{"compound": "tetragonal SnZrBa₂O₆", "space_group": "P4/mmm", "system": "at 8 GPa, starting from the Amm2 structure", "method": "r2SCAN meta-GGA", "enthalpy difference with respect to the P4/mmm structure [meV per atom]": 0.000}
{"compound": "TeO2", "space_group": "P43212", "method": "DFT (PBE)", "remark": "without LO-TO splitting", "top zone-centre optical mode [cm⁻¹]": 727, "observed": "highest zone-centre phonon 786 cm⁻¹ (single crystal, 85 K, Raman scattering)"}
{"compound": "trigonal AlGa₃As₃Sb", "space_group": "P3m1", "method": "WC", "volume [Å³ per atom]": 24}
{"compound": "monoclinic Ni₃RuGeSi₃", "space_group": "Pm", "method": "SevenNet-l3i5 (machine-learned potential)", "E_f [eV per atom]": -0.5}
{"compound": "Pb2BiTaO6", "space_group": "P4/mmm", "method": "MACE-MPA-0 (machine-learned potential)", "remark": "without LO-TO splitting", "top zone-centre optical mode [cm⁻¹]": 759}
{"compound": "cubic Fe₂Th", "space_group": "Fd3̄m", "system": "spin-polarized, FM", "method": "DFT (PBEsol)", "E_f [eV per atom]": -0.1}
{"compound": "tetragonal SnZrSr₂O₆", "space_group": "P4/mmm", "method": "optB88-vdW", "remark": "doubtful", "direction-averaged hole mass mh (harmonic mean) [mₑ]": 1.348}
{"compound": "monoclinic Ta₂SnMnO₈", "space_group": "C2/m", "system": "under biaxial strain of +2.4% in the (100) plane", "method": "PW91", "net magnetic moment μ [μB/atom]": 0.4}
{"compound": "tetragonal LiInO", "space_group": "P4/mmm", "method": "DFT (PBEsol)", "density of electronic states g(E) within roughly 0.2 eV on either side of the Fermi level [states/eV per atom]": 0.155, "average band velocity magnitude at EF [10⁵ m/s]": 7.628}
{"compound": "B1 indium(III) nitride", "method": "DFT-LDA", "remark": "doubtful", "density of electronic states g(E) within roughly 0.2 eV on either side of the Fermi level [states/eV per atom]": 0.027}
{"compound": "tetragonal Cu₂Nd₂Mg", "space_group": "P4/mbm", "method": "DFT (PBEsol)", "computed band-gap energy [eV]": 0.0}
{"compound": "rhombohedral Ta₃Hf₂N₅", "space_group": "R3̄m", "method": "DFT (PBEsol)", "E_f [eV per atom]": -1.4}
{"compound": "orthorhombic AgPtMo₂", "space_group": "Pmm2", "system": "under uniaxial strain of -2% in the [001] direction", "method": "EAM (force field)", "volume [Å³ per atom]": 17}
{"compound": "orthorhombic Nb₂ZrN₃", "space_group": "Immm", "system": "under biaxial strain of -2.4% in the (100) plane", "method": "BLYP", "volume [Å³ per atom]": 11}
{"compound": "orthorhombic AuSr₂P", "space_group": "Cmcm", "method": "DFT (PBEsol)", "computed band-gap energy [eV]": 0.0}
{"compound": "trigonal Ti₂HfC₂N", "space_group": "P3̄m1", "method": "DFT (PBEsol)", "computed band-gap energy [eV]": 0.0}
{"compound": "VTiS₄", "system": "free-standing 2D crystal, constrained to the HfVS₄ lattice", "method": "DFT (PBE)", "density of electronic states g(E) within roughly 0.2 eV on either side of the Fermi level [states/eV per atom]": 0.523, "electron spin polarization in an energy window around EF [%]": 94.14, "maximum site-projected spin moment [μB]": 1.032}
{"compound": "CoBrCl", "system": "free-standing 2D crystal, +1.5% equibiaxial in-plane strain", "method": "PW91", "maximum site-projected spin moment [μB]": 2.478, "energy relative to the unstrained structure [meV per atom]": 2.028, "mean in-plane 2D stress (positive = tensile) [N/m]": 0.688}
{"compound": "CdCl2", "system": "sheet", "method": "PBE+D3(BJ)", "electron band mass [mₑ]": 0.47}
{"compound": "triclinic NbTaSb₂", "space_group": "P1", "system": "Cm site ordering", "method": "HSEsol", "remark": "doubtful: it includes the strain energy of another functional's geometry", "total-energy difference E − E(ordered Imm2) [meV per atom]": 1.546}
{"compound": "cubic CuRh", "space_group": "Pm3̄m", "method": "r2SCAN meta-GGA", "computed band-gap energy [eV]": 0.0}
{"compound": "monoclinic TaScSr₂O₆", "space_group": "C2/c", "method": "MACE-MPA-0 (machine-learned potential)", "E_f [eV per atom]": -3.4}
{"compound": "GaAlO3", "space_group": "R3", "method": "DFT (PBE)", "total-energy difference E − E(ordered R3c) [meV per atom]": 5.346}
{"compound": "VWSSe3", "space_group": "P3m1", "system": "+1% biaxial strain in the (0001) plane", "method": "DFT (PBE)", "density of electronic states g(E) within roughly 0.2 eV on either side of the Fermi level [states/eV per atom]": 0.177, "electron spin polarization in an energy window around EF [%]": -38.14, "maximum site-projected spin moment [μB]": 1.117}